Within PBE+D3(BJ), AlB4As5 in Fmm2, orthorhombic is found to have an E_form of 0.58 eV atom⁻¹.
Within DFT-PBEsol, 1T-palladium ditelluride (-0.8% biaxial strain in the (0001) plane) is found to have a lattice strain perpendicular to the (0001) planes of 0.915 %.
MnO2 in Pa-3 (spins ferromagnetic) was studied in DFT-PBEsol, where its DOS near EF (about ±0.4 eV) equals 0.333 states/eV per atom, its spin polarization near the Fermi level equals 21.33 % and its maximum local spin moment equals 2.783 Bohr magnetons. In the lab, MnO2 (P42/mnm) shows an ordered moment of 2.34 μB (for Mn).
Ti5CN4 in Immm was studied in DFT-PBE, where its distance from N to its farthest first-shell neighbor equals 2.155 Å.